Computed values

crystal	space group	case	experimental value	theory	remark	result
Nb2RuTe4	C2/m	(110) surface, 10.6 Å film	-	HISS	doubtful	calculated band gap 0.7 eV
IrZr₃	Pm-3n, no. 223	-	IrZr3 (I-42m): volume 20.59 Å³/atom (diffraction)	PBEsol	-	volume 19 Å³/atom
InTi (100)	Pmma, no. 51	9.7 Å film	-	PBEsol	-	surface energy 1.3 J/m2
alpha-Si3N4	P31c	Cd substituting for Si (site 2 of 2), 1 in 12	-	PBEsol	doubtful: the moment doesn't fit the electron count, so bands are partly filled on this k-mesh	net spin moment of the cell 1.401 μB; largest spin moment on one atom 0.282 μB
ZnNi2Se4	I41/amd	Ga substituting for Zn, 1 in 4	-	PBEsol	-	density of states within about 0.4 eV of the Fermi level 0.589 states/eV per atom
ZrYN₂	R-3m, no. 166	Hf_Zr, 1 in 7	-	BEEF-vdW	-	density of states within about 0.4 eV of the Fermi level 0.228 states/eV per atom
Ti6Rh7Al16	Fm-3m	neutral Al-on-Rh antisite (site 1 of 2), 29-atom cell	-	HSE06	-	density of states within about 0.4 eV of the Fermi level 0.229 states/eV per atom
La₈GeSe₄S₃	R-3m, no. 166	Geᵢ⁰, 32-atom cell	-	r²SCAN	-	density of states within about 0.4 eV of the Fermi level 0.440 states/eV per atom
Pd₂YSb	-	(11-20)-oriented slab, about 11 Å thick (on the ordered crystal's own axes)	-	SG4	-	density of states within about 0.2 eV of the Fermi level 0.590 states/eV per atom
alpha-Ta2C	P-3m1	-	-	HSE06	-	density of states within about 0.4 eV of the Fermi level 0.182 states/eV per atom
WTa₅ (110)	P4/mmm, no. 123	4.6 Å film	-	PBEsol	-	work function 4.7 eV
Ag₃Zr₄	I4/mmm, no. 139	-	-	PET-MAD-S 1.6 (machine-learned potential)	-	volume 21 Å³/atom